DFT results

Pb₂SnS₂Se [P3m1] was studied in DFT (PBE), where its lattice constant a equals 4.261 Å and its length of lattice vector c equals 10.44 Å. As measured, RhO2 (P42/mnm) has a = 4.487, c = 3.089 Å (powder X-ray diffraction) and a density of 7.2 g/cm³. Within DFT (PBE), RhO2 [P42/mnm] is found to have a lattice constant a of 4.528 Å, a length of lattice vector c of 3.110 Å, a crystal density of 7.027 g/cm³, an average nearest-neighbor distance of 1.965 Å and a minimum nearest-neighbour distance of 1.965 Å. In experiments on CdS (P63mc), a = 4.139, c = 6.719 Å (X-ray diffraction) and the density is 4.8 g/cm³ (hexagonal). Within DFT (PBE), greenockite (cadmium(II) sulfide) is found to have a lattice constant a of 4.203 Å, a length of lattice vector c of 6.840 Å, a crystal density of 4.584 g/cm³, an average nearest-neighbor distance of 2.570 Å and a minimum nearest-neighbour distance of 2.570 Å. Hf₃CN₂ [P3̄m1] (+0.8% biaxial strain in the (0001) plane ({111} of the parent cubic lattice)) was studied in DFT (PBE), where its lattice constant a equals 3.274 Å and its length of lattice vector c equals 7.880 Å. The Bi_Zn defect in Li₃Zn [Fm3̄m] (1-in-8 replacement) was studied in DFT (r2SCAN) (remark: doubtful), where its lattice constant a equals 6.406 Å, its average of the 8 shortest interatomic distances from the doping site equals 2.825 Å and its atomic volume change ΔΩ/Ω0 equals 2.692 %. Within DFT (PBE), InGa₂Al₃As₆ [P1] is found to have a lattice constant a of 4.112 Å, a b-axis length of 7.117 Å and a length of lattice vector c of 10.87 Å. Within DFT (r2SCAN), the Ga_C defect in minrecordite (CaZnC₂O₆) (1-in-8 replacement) is found to have a lattice constant a of 4.853 Å, a length of lattice vector c of 16.05 Å, an average of the 3 shortest interatomic distances from the doping site of 1.809 Å and an atomic volume change ΔΩ/Ω0 of 1.938 %. Within DFT (PBEsol), the C_Si defect (site 2 of 2) in elemental silicon-XII (biaxial ε∥ = -1% on (0001), 12.5% C) is found to have a lattice constant a of 9.275 Å, a length of lattice vector c of 4.936 Å, an average of the 4 shortest interatomic distances from the doping site of 1.960 Å and an atomic volume change ΔΩ/Ω0 of -12.51 %. TiSnS4 [F222] was studied in DFT (PBE), where its lattice constant a equals 6.960 Å, its b-axis length equals 6.967 Å, its length of lattice vector c equals 12.10 Å, its crystal density equals 3.338 g/cm³, its average nearest-neighbor distance equals 2.447 Å and its average distance from Sn to its 6 nearest neighbors equals 2.542 Å. The Si_Ni defect in ilmenite-type MnNiO₃ [R3̄] (1-in-8 replacement) was studied in DFT (PBEsol), where its lattice constant a equals 4.855 Å, its length of lattice vector c equals 13.29 Å, its average of the 6 shortest interatomic distances from the doping site equals 1.828 Å and its atomic volume change ΔΩ/Ω0 equals 0.189 %. Within DFT (PBEsol), the As_Sb defect in Au₅Sb [R32] (1-in-4 replacement) is found to have a lattice constant a of 5.139 Å, a length of lattice vector c of 14.07 Å, an average of the 12 shortest interatomic distances from the doping site of 2.908 Å and an atomic volume change ΔΩ/Ω0 of -1.354 %. When Cu3Se2 (P-421m) is measured, a = 6.402, c = 4.276 Å (umangite, tetragonal) and the density is 6.604 g/cm³ (umangite, tetragonal, 298 K, natural mineral). Within DFT (PBEsol), Cu3Se2 [P-421m] is found to have a lattice constant a of 6.249 Å, a length of lattice vector c of 4.342 Å, a crystal density of 6.826 g/cm³, an average nearest-neighbor distance of 2.423 Å and a minimum nearest-neighbour distance of 2.402 Å. Within DFT (r2SCAN), the Hg_Al defect (next to 6 Al, 2 Cu and 4 Mo) in Mo₂CuAl₅ [P4/mmm] (doped with 20% mercury) is found to have a lattice constant a of 3.777 Å, a length of lattice vector c of 8.555 Å, an average of the 12 shortest interatomic distances from the doping site of 2.850 Å and an atomic volume change ΔΩ/Ω0 of 5.285 %. The Sn_W defect (site 1 of 2) in VW₂N₃ [Amm2] (doped with 25% tin) was studied in DFT (r2SCAN), where its lattice constant a equals 2.852 Å, its b-axis length equals 2.866 Å, its length of lattice vector c equals 14.81 Å, its average of the 6 shortest interatomic distances from the doping site equals 2.244 Å and its atomic volume change ΔΩ/Ω0 equals 4.358 %. Within DFT (r2SCAN), Ti₃CN₂ [P3̄m1] is found to have a lattice constant a of 3.020 Å and a length of lattice vector c of 7.397 Å. Measurements on LaGaO3 (R-3c) find a = 5.543, c = 13.433 Å (diffraction). Measurements on LaGaO3 (perovskite, Pnma) find a density of 7.208 g/cm³ (from unit-cell volume). rhombohedral lanthanum gallium oxide [R3̄c] was studied in DFT (PBEsol), where its lattice constant a equals 5.526 Å, its length of lattice vector c equals 13.27 Å, its crystal density equals 7.283 g/cm³, its average nearest-neighbor distance equals 2.060 Å and its average distance from Ga to its 6 nearest neighbors equals 1.975 Å. Cr substituting for Mo in WMoS2Se2 [P-6m2] (1 in 4) was studied in PBE+D3(BJ) (remark: doubtful), where its lattice constant a equals 3.201 Å, its length of lattice vector c equals 12.38 Å, its average of the 6 shortest interatomic distances from the doping site equals 2.336 Å and its atomic volume change ΔΩ/Ω0 equals -1.054 %. Within DFT (PBEsol), HfNbZr2O8 [Fmm2] is found to have a lattice constant a of 7.139 Å, a b-axis length of 7.139 Å and a length of lattice vector c of 10.26 Å. In experiments on ZnAl2O4 (gahnite, Fd-3m), the density is 4.62 g/cm³ (298 K). Within DFT (PBEsol), zinc aluminate [Cmcm] is found to have a lattice constant a of 2.785 Å, a b-axis length of 9.206 Å, a length of lattice vector c of 9.493 Å, a crystal density of 5.003 g/cm³, an average nearest-neighbor distance of 1.911 Å and an average distance from Zn to its 6 nearest neighbors of 2.161 Å. Within DFT (r2SCAN), Al₂GeSiO₇ [Cm] is found to have a lattice constant a of 6.348 Å, a b-axis length of 7.811 Å, a length of lattice vector c of 4.915 Å, a crystal density of 3.861 g/cm³, an average nearest-neighbor distance of 1.696 Å and a conventional unit cell angle β of 109.8 deg. Within DFT (PBEsol), Zr substituting for Hf (site 2 of 2) in Hf2GeSiO8 [I-4] (1 in 4) is found to have a lattice constant a of 4.786 Å, a length of lattice vector c of 10.43 Å, an average of the 8 shortest interatomic distances from the doping site of 2.191 Å and an atomic volume change ΔΩ/Ω0 of 0.527 %. Cu2AlGaSe4 [I-4] was studied in DFT (PBE), where its lattice constant a equals 5.660 Å and its length of lattice vector c equals 11.21 Å. Within DFT (PBEsol), Cd₃S₂Se [P3m1] is found to have a lattice constant a of 4.187 Å and a length of lattice vector c of 20.49 Å. Within PBE+D3(BJ), Ge₂WCrTe₆ [R3] is found to have a lattice constant a of 6.899 Å, a length of lattice vector c of 19.09 Å, a crystal density of 7.258 g/cm³, an average nearest-neighbor distance of 2.608 Å and an average interlayer distance d of 6.364 Å. Within DFT (PBEsol), GaAlAsSb [R3m] is found to have a lattice constant a of 4.171 Å, a length of lattice vector c of 20.48 Å, a crystal density of 4.736 g/cm³, an average nearest-neighbor distance of 2.508 Å and a minimum nearest-neighbour distance of 2.459 Å. Within DFT (PBEsol), the Pt_Cu defect (8-fold site) in CoCu₃Al₂ [R3̄m] (doped with 8.33% platinum) is found to have a lattice constant a of 3.867 Å, a length of lattice vector c of 20.11 Å, an average of the 8 shortest interatomic distances from the doping site of 2.524 Å and an atomic volume change ΔΩ/Ω0 of 1.177 %. Experimentally, GeBi2Te4 (trigonal, R-3m) has a density of 7.512 g/cm³ (calculated from X-ray cell). Within rev-vdW-DF2, GeBi₂Te₄ [R3m] is found to have a lattice constant a of 4.353 Å, a length of lattice vector c of 41.68 Å, a crystal density of 7.289 g/cm³, an average nearest-neighbor distance of 3.041 Å and an average interlayer distance d of 13.89 Å. Within DFT (PBE), the Br_Te defect in a sheet of gallium monotelluride (1-in-18 replacement) is found to have a lattice constant a of 4.147 Å, a vertical height h between the lowest and highest atoms of 5.067 Å, an average of the 3 shortest interatomic distances from the doping site of 2.727 Å and a per-atom area change ΔA/A0 of 0.617 %. The Ge_Si defect in α-ThSi2-type lanthanum disilicide [I4₁/amd] (1-in-20 replacement) was studied in DFT (PBE), where its lattice constant a equals 4.340 Å, its length of lattice vector c equals 13.93 Å, its average of the 3 shortest interatomic distances from the doping site equals 2.492 Å and its atomic volume change ΔΩ/Ω0 equals 0.574 %. Measurements on YNiAl (P-62m) find a = 7.036, c = 3.839 Å (polycrystal, powder X-ray diffraction). Within DFT (PBEsol), YNiAl [P6̄2m] is found to have a lattice constant a of 6.875 Å and a length of lattice vector c of 3.868 Å. The Bi_Mg defect (site 2 of 3) in Mg₅ZnO₆ [Cmmm] (1-in-10 replacement) was studied in DFT (PBEsol), where its lattice constant a equals 4.362 Å, its b-axis length equals 13.22 Å, its length of lattice vector c equals 4.316 Å, its average of the 6 shortest interatomic distances from the doping site equals 2.332 Å and its atomic volume change ΔΩ/Ω0 equals 10.30 %. Within DFT (PBEsol), MgZnO₂ [P4/mmm] is found to have a lattice constant a of 3.004 Å, a length of lattice vector c of 4.238 Å, a crystal density of 5.283 g/cm³, an average nearest-neighbor distance of 2.119 Å and a minimum nearest-neighbour distance of 2.119 Å.